First-principles data

[DFT (PBEsol)] rhombohedral Zr3HfC3N in R3m, +1.6% biaxial strain in the (11-20) plane, other dimensions held: N(E) within ~0.2 eV of EF = 0.163 states/eV per atom, strain energy Es = 11.38 meV/atom, mean biaxial stress (tension positive) = 9.074 GPa
[CHGNet 0.3.0 (machine-learned potential)] brunogeierite (GeFe2O4), -1.6% uniaxial strain along [111]: atomic volume = 11 Å³ per atom [experiment: unstrained GeFe2O4 (Fd-3m): volume = 10.63 Å³/atom (diffraction)]
[r2SCAN meta-GGA] rhombohedral ordered Ge0.5Si2.5C in R3m, +2% biaxial strain in the (0001) plane: calculated E_gap = 0.0 eV
[GW (G0W0@PBE)] cubic CaTiO3 in Pm-3m: calculated lowest direct band-gap energy E_dir = 3.839 eV [experiment: CaTiO3 (orthorhombic perovskite, Pnma): smallest direct gap = 3.5 eV (Gamma-Gamma, approximate)]
[rSCAN] trigonal ordered ReS0.5SeTe0.5 in P3m1 (remark: doubtful: it includes the strain energy of another functional's geometry): enthalpy of formation = -0.1 eV/atom
[GFN1-xTB (tight binding)] tetragonal SnCSi14 in P-42m: bulk modulus B = 94 GPa
[DFT (PBEsol)] monoclinic AlCuLa4O8 in C2/m, +2.4% biaxial strain in the (010) plane, other dimensions held (remark: doubtful): electron band mass = 1.35 m_e
[rev-vdW-DF2] rhombohedral SnGeSc2Te5 in R3m: N(E) within ~0.2 eV of EF = 0.222 states/eV per atom
[DFT (PBEsol)] orthorhombic SnGe2C3 in Imm2, on the lattice of SnSi2C3: mean NN distance = 1.942 Å, average nearest-neighbor distance at the 4-coordinate Ge site = 1.927 Å
[DFT (PBE)] PdNiGeSi in Pm, +4.5% biaxial strain in the (001) plane: atomic volume = 15 Å³ per atom
[PBE+D3] Zn2SSe in P3m1 (remark: doubtful: it includes the strain energy of another functional's geometry): enthalpy of formation = -0.8 eV/atom
[PET-OMAD-S (machine-learned potential)] monoclinic Pt2RhTe6 in C2/m: enthalpy of formation = -0.4 eV/atom